Simulation summary

With r2SCAN, we obtain for the La-Lu-Ni compound La2LuNi2 (Cmmm) a resistivity ρ at 300 K of 68.4 uOhm cm.
With rVV10, we obtain for Sn2Sc2Te5 (tin scandium telluride) (P-3m1) a theoretical band gap of 0.16 eV.
Calculations on CuAu-ordered AlGaN2 with PET-OMAD-S (machine-learned potential) yield an elastic-constant Debye temperature T_D of 707.6 K.
With r2SCAN, we obtain for Ta2WTiC2 (tantalum tungsten titanium carbide) (Pm) an average distance from the Ti site to its 3 nearest neighbors of 2.133 angstrom.
With HSE06, we obtain for the Nb-Co-Ir compound Nb4Co3Ir (I4/mmm) (-4.5% strain along the [110] axis, no transverse cell relaxation) a lowest optical-branch frequency at the BZ center (negative for an imaginary mode) of 12.22 cm^-1.
Calculations on the Zr-Sn compound Zr3Sn (P63/mmc) with HSE06 yield a volume of 22.2 Å³ per atom. Measurements on Zr3Sn (Pm-3n) find a volume of 22.31 Å³/atom (diffraction).
With r2SCAN+SOC, we obtain for the Sr-Zn-Al compound Sr2Zn3Al (Cm) a ΔE_f of -0.26 eV atom⁻¹.
Calculations on NbV2In (P4/mmm) with r2SCAN-L yield a volume of 16.6 Å³ per atom.
With HSE06, we obtain for LaZrN2I (P21/m) (at 2 GPa) a lowest optical-branch frequency at the BZ center (negative for an imaginary mode) of 52.38 cm^-1.
With PBEsol, we obtain for the Zr-Co compound ZrCo5 (F-43m) a net spin moment of 1.09 Bohr magnetons per atom.
With SevenNet-l3i5 (machine-learned potential), we obtain for ScCdGaAl (Pmmm) a Hill shear modulus of 28.30 GPa, a Young's modulus (Voigt–Reuss–Hill average) of 75.18 GPa, a Poisson's ratio (Voigt–Reuss–Hill average) of 0.328, a longitudinal sound speed in the polycrystalline material of 4.441 km s⁻¹, a transverse sound velocity v_t of the polycrystalline aggregate of 2.246 km s⁻¹ and an elastic-constant Debye temperature T_D of 281.9 K.
With BEEF-vdW, we obtain for Ga3C (gallium carbide) (R-3m) (cell parameters taken from Al3C) a theoretical band gap of 0.00 eV.
Calculations on Sr2CuO3 (strontium copper oxide) (Immm) (uniaxially strained by -2% along [001]) with PBEsol+DMFT yield a largest instantaneous d-shell magnetic moment of 0.754 μ_B.
Calculations on the Rh-Ni-Al compound RhNiAl2 (Cm) with rev-vdW-DF2 (remark: doubtful: it includes the strain energy of another functional's geometry) yield a ΔE_f of -0.75 eV atom⁻¹.
With r2SCAN, we obtain for In (Cmcm) (remark: doubtful: the k-mesh, or the interpolation on it, may be too coarse) a DOS within ~0.2 eV of E_F of 0.460 states/eV per atom.
Calculations on CdZnS2 (cadmium zinc sulfide) (R3m) with PBEsol (remark: doubtful) yield a mean phonon thermal conductivity κ_ph at a temperature of 300 K of 7.490 W/m-K, a κ_ph ∥ c at 300 K of 5.832 W/m-K and an orientation-averaged phonon thermal conductivity at 300 K for isotopically pure material of 7.758 W/m-K.